Simulation summary

orthorhombic PbGaBO4 (Pnma, orthorhombic), neutral vacant gallium site, periodic cell with 28 atoms | HSE06 | theoretical widest band gap in the vicinity of the Fermi level: 2.487 eV | theoretical energy of the lowest unoccupied state relative to the highest occupied state: 0.000 eV | net spin magnetization integrated over the cell: 3 μB | largest local magnetic moment (spin contribution): 0.659 μB
hexagonal Sc3Ir2In3(10-10) (P-62m, hexagonal), 6.4 Å thick film | r2SCAN | density of states within about 0.2 eV of the Fermi energy: 0.748 states/eV per atom
orthorhombic TaVSi (Pnma, orthorhombic) | PBEsol | formation enthalpy: -0.67 eV/atom
orthorhombic TaNb2W4Mo (Pmmm, orthorhombic), neutral tungsten on the molybdenum site, periodic cell with 32 atoms | HSE06 | density of states within about 0.4 eV of the Fermi energy: 0.442 states/eV per atom
KNbO3 (Amm2) | HISS | theoretical widest band gap in the vicinity of the Fermi level: 4.114 eV | theoretical energy of the lowest unoccupied state relative to the highest occupied state: 4.114 eV
tetragonal V3Mo2Rh(101) (P4/mmm, tetragonal), 5.7 Å thick film | HSE06 | density of states within about 0.2 eV of the Fermi energy: 0.872 states/eV per atom
tetragonal IrGa4Al (I4/mcm, tetragonal) | r2SCAN | B_0: 111 GPa
monoclinic In3NPAs (Cm, monoclinic) | HSE06 | theoretical widest band gap in the vicinity of the Fermi level: 0.249 eV | theoretical energy of the lowest unoccupied state relative to the highest occupied state: 0.249 eV
tetragonal ordered LaIn0.5Ga0.5(110) (P4/mmm, tetragonal), 8.0 Å thick film | r2SCAN | work function: 3.38 eV
monoclinic TiS3 (P2_1/m, monoclinic), substitutional iridium impurity at the titanium site, substitution level 1/8 | DD-r²SCANH | theoretical widest band gap in the vicinity of the Fermi level: 0.639 eV | theoretical energy of the lowest unoccupied state relative to the highest occupied state: 0.480 eV | net spin magnetization integrated over the cell: 1 μB | largest local magnetic moment (spin contribution): 0.312 μB [experimental value: undoped TiS3 (P21/m): band gap 1.07 eV (optical absorption)]
Sc3CoRh2Pt6 (C2/m) | MACE-MPA-0 (machine-learned potential) | B_0: 186 GPa
monoclinic Ca4PtAu(001) (C2/c, monoclinic), 10.9 Å thick film | HSE06 (remark: doubtful: it includes the strain energy of another functional's geometry) | specific surface energy: 0.68 J/m^2